First-principles data

| crystal | symmetry | system | method | remark | result | observed |
|---|---|---|---|---|---|---|
| Co3 Fe1 | Pmmn, orthorhombic | under 5 GPa pressure | DFT-PBEsol | - | net magnetic moment 0.96 μB per atom | - |
| Au1 Ru1 Sc2 | Fm-3m, cubic | keeping the Sc2RuPd lattice | vdW-DF-C09 | - | bulk modulus 176 GPa | - |
| Fe2 Ir2 Pd3 | R3m, rhombohedral | - | DFT-PBEsol | - | density of states within about 0.2 eV of the Fermi level 1.149 states/eV per atom; spin polarisation near the Fermi level 10.92 %; largest spin moment on one atom 2.708 μB | - |
| C40 tungsten disilicide | - | +1.6% [1-100] uniaxial strain | DFT-PBEsol | - | energy relative to the unstrained cell 3.972 meV/atom; uniaxial stress, positive in tension 5.868 GPa | - |
| Bi5 Ge1 S4 | I4/m, tetragonal | - | DFT (LDA) | - | density of states within about 0.2 eV of the Fermi level 0.588 states/eV per atom | - |
| Hf1 S8 Sn2 Ti1 | C2/m, monoclinic | (001) in-plane biaxial strain of +2.4% | DFT-PBEsol | - | energy relative to the unstrained cell 6.570 meV/atom; mean in-plane stress, positive in tension 1.998 GPa | - |
| Al2 Cu3 Zn1 | Imma, orthorhombic | (001) in-plane biaxial strain of -1.2% | DFT-PBEsol | - | calculated band gap 0.00 eV | - |
| Al1 Cu1 Mg2 S4 | I-42m, tetragonal | - | DFT-PBEsol | - | hole mass (harmonic mean over directions) 1.138 m_e; shear modulus (Hill average) 23.42 GPa; Young's modulus (Hill average) 63.32 GPa; elastic constant C11 88.07 GPa; elastic constant C12 61.88 GPa | - |
| C2 Hf2 Mo1 N1 | Imm2, orthorhombic | - | DFT-HSE06 | - | density of states within about 0.2 eV of the Fermi level 0.282 states/eV per atom | - |
| AuCoIn2 | P3m1 | - | DFT-PBEsol | - | volume 18.6 Å³ per atom | - |
| Pd5 Si2 | C2/c, monoclinic | - | rSCAN | doubtful: it includes the strain energy of another functional's geometry | formation energy -0.59 eV per atom | - |
| AlBiO3 | C2/m | - | N12 | - | formation energy -2.07 eV per atom | - |
| Co3 Hf2 Re1 | P6_3/mmc, hexagonal | - | PET-OMat-S (machine-learned potential) | - | volume 14.4 Å³ per atom | - |
| C6H9BrN2Se2 | C2/c, monoclinic | keeping the C6H9BrN2S2 lattice | optB88-vdW | doubtful | hole mass (harmonic mean over directions) 2.946 m_e | - |
| Hg1 Li2 S3 Se1 Si1 | Cm, monoclinic | Cm configuration, 50% heteroatomic pairs | PET-OMat-S (machine-learned potential) | - | volume 22.3 Å³ per atom | - |
| TiCo | Pm-3m | -1.2% uniaxial strain along [111] | PBEsol+SOC | doubtful | net magnetic moment 0.33 μB per atom | - |
| Cs2KAgF6 | Fm-3m | - | SevenNet-0 (machine-learned potential) | - | volume 20.9 Å³ per atom | volume = 19.31 Å³/atom (diffraction) |
| Fe2 Ga2 Te5 | P-3m1, trigonal | - | rVV10 | not the ground state | formation energy 0.00 eV per atom | - |
| C40 tantalum disilicide | P6_422, hexagonal | [11-20] axis strained by +2%, remaining dimensions unchanged | DFT-r2SCAN | - | density of states within about 0.2 eV of the Fermi level 0.323 states/eV per atom; energy relative to the unstrained cell 6.631 meV/atom; uniaxial stress, positive in tension 7.205 GPa | - |
| molybdenum ditelluride | P2_1/m, monoclinic | strained +3.38% in shear between [001] and [010] | r2SCAN+D3(BJ) | - | mean distance to the nearest neighbour 2.728 Å; shortest distance from Te to its first shell of neighbours 2.692 Å; longest distance from Te to its first shell of neighbours 2.821 Å | - |
| Co1 Pb1 Rh2 | I4/mmm, tetragonal | strained +1.5% in shear between [001] and [100] | PBEsol+DMFT | - | largest lasting moment of a d shell in the paramagnet 1.836 μB; largest instantaneous moment of a d shell 1.977 μB | - |
| Be1 Sb2 Si1 | Amm2, orthorhombic | - | MS1 | - | formation energy 0.14 eV per atom | - |
| La2YIn3S6 | C2/m | +1.5% biaxial strain in the (010) plane | WC | - | mean electron effective mass 0.83 electron masses | - |
| Co4 Cu3 Fe1 | Pmmm, orthorhombic | (100) biaxial strain, ε∥ = +3%, ε⊥ = 0 | EAM (force field) | - | energy relative to the unstrained cell 17.07 meV/atom; mean in-plane stress, positive in tension 7.446 GPa | - |
| C7 Ge5 | Cm, monoclinic | (001) in-plane biaxial strain of -1.2% | DFT-r2SCAN | - | longest distance from C to its first shell of neighbours 1.987 Å; strain normal to the (001) plane 0.905 % | - |
| Ag3 Br1 Se3 Te1 | R3m, rhombohedral | - | DFT-r2SCAN | - | hole mass (harmonic mean over directions) 0.837 m_e | - |
| Cd4SSe3 | Pmm2 | - | BLYP+D3(BJ) | - | bulk modulus 57 GPa | - |
| Bi1 In2 P1 | I-42d, tetragonal | - | DFT-PBEsol | - | volume 30.7 Å³ per atom | - |
| Ba3NiNb2O9 | P-3m1 | -2.25% uniaxial strain along [11-20], other dimensions held | DFT-r2SCAN | - | net magnetic moment 0.13 μB per atom | unstrained Ba3NiNb2O9 (P-3m1): saturation moment per atom = 0.1467 μB (polycrystal, in a saturating field, 1.4 K, high-field DC magnetization) |
| MgBe2Zn3Te6 | P3m1 | - | DFT-HSE06 | - | calculated smallest direct gap 2.595 eV; hole mass (harmonic mean over directions) 0.353 m_e | - |
| Ga2TeSe4 | I4/m | - | DFT-PBEsol | - | hole mass (harmonic mean over directions) 0.914 m_e | - |
| Nb4 Pd1 Pt5 | P4/mmm, tetragonal | - | DFT-PBEsol | - | bulk modulus 250 GPa | - |